A (10$\bar{1}$0) slab of TiNbGe (P$\bar{6}$2m) (5.9 Å thick film) was studied in DFT-PBEsol, where its theoretical energy gap equals 0.00 eV.

KHO (P2$_{1}$/c) was studied in TASK, where its theoretical energy gap equals 7.34 eV.

Cd2Si2P3As (C2) was studied in DSH, where its theoretical energy gap equals 1.90 eV.

A (101)-oriented film of Zr$_{2}$TiZn$_{3}$ (t$_{film}$ ≈ 12 Å, surface ∥ parent {310}_cubic, outermost Zn → Mg) was studied in DFT (r2SCAN), where its theoretical energy gap equals 0.00 eV.

A 2D sheet of ordered ZrS$_{1.5}$Se$_{0.5}$ (Pmn2$_{1}$) (2 ML) was studied in HSE06+D3, where its theoretical energy gap equals 1.54 eV.

Within DFT-PBEsol, Ca$_{4}$GeTe$_{3}$S$_{2}$ (P1) is found to have a theoretical energy gap of 1.54 eV.

The (110) surface of Sc2HfIn3 (P4/mmm) (8.9 Å film) was studied in DFT-PBEsol, where its theoretical energy gap equals 0.00 eV.

Within hybrid DFT (HSE06), the (110) surface of Hf3Zr2C2N3 (I4mm) (9.1 Å film) is found to have a theoretical energy gap of 0.00 eV.

Within hybrid DFT (HSE06), a (11$\bar{2}$0) slab of IrCo$_{2}$Ni (P$\bar{6}$m2) (3.9 Å thick film) is found to have a theoretical energy gap of 0.00 eV.

A (11$\bar{2}$0) slab of MgHfAs$_{2}$ (R3m) (3.8 Å thick film) was studied in r2SCAN+SOC, where its theoretical energy gap equals 0.87 eV.

InAu$_{2}$SbBi$_{2}$ (Cm) was studied in HSEsol, where its theoretical energy gap equals 0.00 eV.

Within HISS, the (100) surface of Ba2OHI (C2/m) (12.2 Å film) is found to have a theoretical energy gap of 4.41 eV.

Within HISS, ZrAg4 (Immm) is found to have a theoretical energy gap of 0.00 eV.

A (11$\bar{2}$0) slab of LiLuSTe (P3m1) (10.2 Å thick film) was studied in hybrid DFT (HSE06), where its theoretical energy gap equals 2.72 eV.

Sr$_{2}$LiAgTe$_{2}$F$_{2}$ (P$\bar{4}$m2) was studied in RS-DDH, where its theoretical energy gap equals 3.06 eV.

A 2D sheet of MoReS$_{3}$Te (Pmn2$_{1}$) (2 ML) was studied in r2SCAN+D3(BJ), where its theoretical energy gap equals 0.00 eV.

ordered CoIn$_{0.2}$Al$_{0.8}$ (P4/mmm) was studied in hybrid DFT (HSE06), where its theoretical energy gap equals 0.00 eV.

Within hybrid DFT (HSE06), a (001) slab of Ti$_{4}$C$_{2}$O (C2/m) (4.6 Å thick film) is found to have a theoretical energy gap of 0.00 eV.

Within hybrid DFT (HSE06), InAl$_{3}$P$_{2}$SbAs (Cm) is found to have a theoretical energy gap of 1.60 eV.

A (110) slab of LaTaN$_{2}$O (Pmc2$_{1}$) (9.9 Å thick film) was studied in r2SCAN+D3(BJ), where its theoretical energy gap equals 2.15 eV. Experiment gives bulk LaTaN2O (C2/m) a band gap of 1.99 eV (powder, diffuse reflectance).

Cu$_{2}$BeGeSe$_{3}$Te (Cm) was studied in hybrid DFT (HSE06) (remark: doubtful), where its theoretical energy gap equals 0.43 eV.

A (100) slab of NbCuAl (I4mm) (4.3 Å thick film) was studied in HISS, where its theoretical energy gap equals 0.00 eV.

Within hybrid DFT (HSE06), a (010)-oriented film of La$_{2}$YRhPd$_{2}$Sn$_{3}$ (film thickness ca. 13 Å, Miller–Bravais indices {10-10} in the hexagonal parent, Lu substitution at the outermost La positions) is found to have a theoretical energy gap of 0.00 eV.

Within r2SCAN+rVV10, the (010) surface of TaNb2Mo3 (Cmmm) (6.9 Å film) is found to have a theoretical energy gap of 0.00 eV.

Within DFT (r2SCAN), ZnCN$_{2}$ (R$\bar{3}$m) is found to have a theoretical energy gap of 2.51 eV. As measured, ZnCN2 (I-42d) has a band gap of 4.32 eV (indirect gap).

The (11-20) surface of Ta3Ru4Al (R-3m) (8.7 Å film) was studied in r2SCAN+rVV10, where its theoretical energy gap equals 0.00 eV.

Within HSE12, the (010) surface of Ga2PAs (P21/m) (17.6 Å film) is found to have a theoretical energy gap of 1.38 eV. In the lab, bulk Ga2PAs (alloy, F-43m) shows a band gap of 2.0 eV (300 K).

The (010) surface of Sc2Ag2SnS6 (C2/m) (11.2 Å film) was studied in hybrid DFT (HSE06), where its theoretical energy gap equals 1.87 eV.

GaSb (I$\bar{4}$m2) was studied in DFT-PBEsol, where its theoretical energy gap equals 0.00 eV. In experiments on GaSb (zinc blende, F-43m), the band gap is 0.72 eV (300 K, optical absorption).

A (010) slab of La$_{3}$NiSi$_{3}$ (Imm2) (10.8 Å thick film) was studied in hybrid DFT (HSE06), where its theoretical energy gap equals 0.00 eV.

Within hybrid DFT (HSE06), the (010) surface of HfTi2GeO8 (Immm) (9.7 Å film) is found to have a theoretical energy gap of 3.10 eV.

Li$_{2}$ZnSiS$_{2}$Te$_{2}$ (C2) was studied in DFT (r2SCAN), where its theoretical energy gap equals 2.16 eV.